According to HSE06, a neutral missing cobalt atom (VCo) (next to 4 B, 4 Co and 7 Fe) in iron cobalt boride (Fe5Co3B4) (#8) (relative to the pure elements, supercell of 36 atoms) (remark: doubtful: it includes the strain energy of another functional's geometry) has a formation energy of 1.8 eV.

As measured, MoNi3 (Pmmn) has a volume of 11.90 Å³/atom (diffraction). According to PBEsol, D022 MoNi3 has a volume of 11 Å³/atom.

According to HSE06, Sc2SbS(11-20) surface (#160) (5.6 Å thick film) has a calculated band gap of 0.0 eV.

At the HSE06 level, the (10-10) surface of magnesium lanthanum germanide (Mg6La2Ge3) (#189) (7.1 Å thick film) (remark: doubtful: it includes the strain energy of another functional's geometry) shows a surface energy of 1.0 J/m2.

According to r2SCAN+rVV10, a neutral missing gallium atom (VGa) (site 3 of 4) in Ga7As2Sb5 (#119) (relative to the pure elements, supercell of 28 atoms) has a formation energy of 2.9 eV.

In the lab, Ca2V2O7 (P-1) shows a band gap of 2.67 eV (powder, UV-visible absorption edge). At the GW (G0W0@PBE) level, calcium pyrovanadate (#12) shows a calculated smallest direct gap of 6.053 eV.

According to Hartree-Fock, N substituting for O (site 2 of 3) in Sr2TiPbO6 (P21/c) (1 in 24) has a net spin moment of the cell of 1 μB and a largest spin moment on one atom of 0.837 μB.

According to HSE06, barium palladium phosphide (Ba4PdP2) (#122) has a calculated widest gap near the Fermi level of 1.074 eV and a calculated gap between filled and empty levels of 1.074 eV.

At the GAM level, a neutral O interstitial in MgNiF5 (C2/c) (28-atom cell) (remark: not the ground state) shows a net spin moment of the cell of 3.999 μB and a largest spin moment on one atom of 0.850 μB.

At the PBEsol level, the (10-10) surface of Mg3La3Au2In (P-62m) (6.5 Å film) shows a density of states within about 0.2 eV of the Fermi level of 1.073 states/eV per atom.

At the PET-OMat-S (machine-learned potential) level, intermetallic Ti4MnRh3 (#123) shows an elastic constant C44 of 59.85 GPa, a Poisson's ratio (Hill average) of 0.363, a longitudinal speed of sound in a polycrystal of 5.673 km/s, a transverse speed of sound in a polycrystal of 2.632 km/s and an elastic Debye temperature of 362.1 K.

At the HSE06 level, the (001) surface of Mn3P (Cmcm) (8.6 Å film) (remark: not the ground state; doubtful: it includes the strain energy of another functional's geometry) shows a surface energy of 0.4 J/m2.

According to r2SCAN, intermetallic Hf3MnPd2 (#99) has a lattice constant a of 3.265 Å, a lattice constant c of 10.19 Å, a density of 12.28 g/cm³, a mean distance to the nearest neighbour of 2.818 Å and a mean distance from Mn to its 14 nearest neighbours of 2.991 Å.

At the optPBE-vdW level, tin on the tellurium site (SnTe) (next to 1 Ti and 2 Zr) in ordered Zr0.5Ti0.5Te2 (#10) (sublattice concentration 1/16) (remark: doubtful: it includes the strain energy of another functional's geometry) shows a substitution energy of 1.8 eV.

At the SevenNet-0 (machine-learned potential) level, Y2BiSbO8(010) surface (#65) (7.2 Å thick film) shows a surface energy of 0.5 J/m2.

According to SCAN+rVV10, Na substituting for Ca in CaScSe2 (P4/mmm) (1 in 8) (remark: doubtful: it includes the strain energy of another functional's geometry) has a substitution energy of 0.8 eV.